Computed values

| crystal | symmetry | case | theory | remark | result | experimental value |
|---|---|---|---|---|---|---|
| vacancy-ordered double perovskite rubidium hexachloroplatinate | - | - | GGA-PBE | - | ΔE_f -1.3 eV per atom | formation enthalpy -1245.6 kJ/mol (298 K) |
| triclinic Ge₃N₄O₂Si | P1, triclinic | neutral V_Ge (site 3 of 3), 30-atom cell, from the pure elements | SevenNet-l3i5 (machine-learned potential) | - | energy of formation 9.7 eV | - |
| cubic HfMoO₆Sr | F-43m, cubic | neutral V_O, 36-atom cell | GGA-PBE | doubtful: the moment doesn't fit the electron count, so bands are partly filled on this k-mesh | net μ_spin per cell 1.11 Bohr magnetons; maximum local spin moment 0.564 Bohr magnetons | - |
| Li2HOI | Pnma | (001) surface, 9.9 Å film | r²SCAN | doubtful: it includes the strain energy of another functional's geometry | surface energy γ 0.2 J m-2 | - |
| TaMoN2 | P-3m1 | - | SevenNet-l3i5 (machine-learned potential) | - | lowest zone-centre optic mode frequency (negative when imaginary) 39.77 1/cm | - |
| hexagonal molybdenum phosphide(11-20) | P-6m2, hexagonal | 6.5 Å film | GGA-PBE | - | surface energy γ 2.3 J m-2 | - |
| matlockite-type BrFSr(100) | - | 4.2 Å film | GGA-PBE | - | surface energy γ 0.2 J m-2 | - |
| tetragonal Al₆HfZr | I4mm, tetragonal | - | GGA-PBEsol | - | V/N 17 Å^3/atom | - |
| cubic CdMg₃Se₄ | P-43m, cubic | - | GGA-PBE | - | density 3.772 g/cc; average nearest-neighbour interatomic distance 2.607 angstrom; lattice constant a 6.043 angstrom; mean interatomic distance between magnesium and its 4 nearest neighbouring atoms 2.596 angstrom | - |
| TaNb3P4 | C2 | - | DFT-LDA | - | enthalpy of mixing ΔH_mix from the I41md end members NbP and TaP 0.059 meV/atom | - |
| orthorhombic AgAu₇In₃Ni₅ | Amm2, orthorhombic | Al_In (next to 10 Au and 2 Ni), 1 in 6 | GGA-PBE | doubtful: it includes the strain energy of another functional's geometry | substitution energy E_sub -0.7 eV | - |
| orthorhombic GeO₄Si(100) | Pmn2₁, orthorhombic | 7.0 Å film | HSE06@PBE | - | ionisation energy 8.3 eV | - |
| scandium nitride | - | (001)-oriented film, about 14 Å thick, with Ti for the outermost Sc | GGA-PBE | - | work function 3.1 eV | - |
| orthorhombic germanium monosulfide | - | two-dimensional structure, 4 layers | PBE0@PBE | - | calculated band gap 2.6 eV | GeS (Pnma): band gap 1.6 eV (nanostructure, 60 layers, absorption edge) |
| orthorhombic AlO₆Pb₂Ta | Pmm2, orthorhombic | neutral V_O (site 2 of 5), 40-atom cell | GGA-PBE | - | calculated largest gap near E_F 1.164 eV; calculated HOMO-LUMO gap 0.000 eV | - |
| trigonal CdTe₃Zn₂ | P3m1, trigonal | Au_Zn (site 1 of 2), 1 in 8 | GGA-PBE | - | substitution energy E_sub 1.2 eV | - |